Simulation summary

formula; symmetry; system; method; B0 [GPa]; expt.
LaMnSbO; P4/nmm; -; DFT (r2SCAN); 65; -
Ba2CaUO6; Fm-3m; -; r²SCAN+U; 106; -
YPdZn; P-62m; -; DFT (r2SCAN); 96; -
LaCuZn2; Cmcm; -; DFT-PBE; 67; -
LuHfRh2; Fm-3m; -; DFT-PBE; 148; -
CaBeGe; P4/nmm; -; DFT-PBE; 57; -
ThSbI; F-43m; -; r²SCAN+rVV10; 56; -
Chevrel-phase Mo3Se4; -; spin-paired calculation; DFT (r2SCAN); 33; -
BaMoAl4Ge2; P4/mmm; -; DFT (r2SCAN); 70; -
V3HO3; Pm-3m; -; DFT-PBE; 258; -
CeSiO4; I41/amd; -; DFT-PBE; 147; bulk modulus 171 GPa (zircon, powder, 300 K, high-pressure synchrotron XRD)
TiCl2F2; C2/m; -; r²SCAN+rVV10; 22; -
nickel orthotellurate (Ni3TeO6); R3; -; DFT (r2SCAN); 185; -
C16 Zr2Ni; I4/mcm; -; DFT (r2SCAN); 123; bulk modulus 119 GPa (CuAl2 (C16) type, extrapolated to 0 K)
FeOs2O6; C2/m; -; r²SCAN+U; 232; -
B2 RhAl; Pm-3m; -; DFT-PBE; 196; -
Cu2HfZrSe4; P3m1; -; DFT (r2SCAN); 87; -
CrVO5; Pmn21; -; r²SCAN+rVV10; 66; -
BiCd2VO6; Cmc21; -; DFT (r2SCAN); 104; -
YIn; P4/mmm; no spin; DFT (r2SCAN); 62; -
strontium molybdate (SrMoO4); P-4; -; DFT (r2SCAN); 66; SrMoO4 (I41/a): bulk modulus 73 GPa (from elastic constants compiled in Landolt-Börnstein)
TaWC; P21212; spin-paired calculation; DFT (r2SCAN); 318; -
Zr2Ga7Ge; Imm2; spin-paired calculation; DFT-PBE; 85; -
Na2GeSe3; Cc; -; r²SCAN+rVV10; 21; -
UOs2Si2; I4/mmm; -; DFT (r2SCAN); 189; -
cobalt chromate (CoCrO4); Cmcm; -; r²SCAN+U; 79; -
Ti3Ru2PdSb3; Imm2; -; DFT (r2SCAN); 147; -
Eu2CuO4; I4/mmm; -; DFT (r2SCAN); 149; -
ScNiAs; P63/mmc; spin-paired calculation; DFT (r2SCAN); 126; -
TlAuThTe3; Cmcm; -; r²SCAN+rVV10; 33; -
K2V(BO3)2; R-3m; -; r²SCAN+rVV10; 100; -
LuOsB2; Pnma; -; DFT (r2SCAN); 230; -